First-principles data

| compound | symmetry | measured | theory | average volume per atom [Å³ per atom] |
|---|---|---|---|---|
| B-type scandia | C2/m | Sc2O3 (Ia-3): volume 11.92 Å³/atom (diffraction) | DFT-HSE06 | 11.0 |
| MnRuOBr4 | P2/m | - | r²SCAN+U+rVV10 | 24.1 |
| YGeTe | P4/nmm | - | DFT-PBE | 25.5 |
| Ba14Tm5TaO24 | R-3 | - | DFT-HSE06 | 17.9 |
| SiH4 | P21/c | - | r²SCAN+D3 | 12.3 |
| Ca2PuF7 | Immm | - | DFT-r2SCAN | 13.0 |
| Ca3Ga2Sn2 | Immm | - | DFT-r2SCAN | 27.3 |
| NbVBr2Cl2 | P2/c | - | r²SCAN+U+rVV10 | 23.4 |
| Cs3AgCl4 | P-4m2 | - | r²SCAN+rVV10 | 32.0 |
| LiGdCl4 | I41/a | volume 22.91 Å³/atom (diffraction) | DFT-PBE | 23.5 |
| Mn3Co8Si5 | Pm-3m | - | DFT-r2SCAN | 10.8 |
| BaRhPdAs2 | I-4m2 | - | DFT-r2SCAN | 22.2 |